Compound & Space group & Case & Functional & Remark & Top optical phonon [cm-1] & observed \\
\hline
layered lithium cobalt dioxide & - & - & r2SCAN & without LO-TO splitting & 609 & highest zone-centre phonon 594 cm⁻¹ (powder, Raman mapping) \\
diantimony tritelluride & - & two-dimensional (2D) nanosheet, +1.6% uniaxial strain along a shortest lattice vector & PET-OMat-S (machine-learned potential) & without LO-TO splitting & 166 & - \\
tungsten(IV) telluride & - & two-dimensional (2D) nanosheet, +2% biaxial strain in its plane & WC & without LO-TO splitting & 238 & - \\
AlGaCO & R3m, No. 160 & at 5 GPa & r2SCAN & without LO-TO splitting & 741 & - \\
ordered In0.75Ga0.25S & Cm, No. 8 & - & PET-OMAD-S+D3(BJ) (machine-learned potential) & without LO-TO splitting & 336 & - \\
hafnium indium nitride (HfIn3N4) & Pm-3m, No. 221 & - & PET-OMAD-S (machine-learned potential) & without LO-TO splitting & 476 & - \\
NaCl-type strontium monotelluride & - & +1.6% biaxial strain in the (001) plane & PBE & without LO-TO splitting & 126 & - \\
molybdenum(IV) selenide & - & two-dimensional (2D) nanosheet & PBEsol & without LO-TO splitting & 355 & - \\
cobalt zirconium silicide (Co2ZrSi6) & Immm, No. 71 & - & SevenNet-l3i5 (machine-learned potential) & without LO-TO splitting & 464 & - \\
zinc silicon nitride & P3m1, No. 156 & +0.75% biaxial strain in the (0001) plane & vdW-DF-cx & without LO-TO splitting & 987 & - \\
intermetallic Ag5In3Sn4 & Pmm2, No. 25 & - & PET-OMat-S (machine-learned potential) & without LO-TO splitting & 119 & - \\
intermetallic ThCu2Pb2 & P4/nmm, No. 129 & - & PET-MAD-S 1.6 (machine-learned potential) & without LO-TO splitting & 212 & - \\
EuSnNAs & P3m1, No. 156 & - & SevenNet-0 (machine-learned potential) & without LO-TO splitting & 357 & - \\
alpha-trimagnesium dibismuthide & P-3m1, No. 164 & - & PW91 & without LO-TO splitting & 237 & - \\
ordered CdSe0.5Te0.5 & P3m1, No. 156 & at 8 GPa & LDA & without LO-TO splitting & 224 & - \\
MoS2 & - & sheet, +1.5% uniaxial strain in its plane, at right angles to a shortest lattice vector, other dimensions held & SevenNet-l3i5 (machine-learned potential) & without LO-TO splitting & 464 & - \\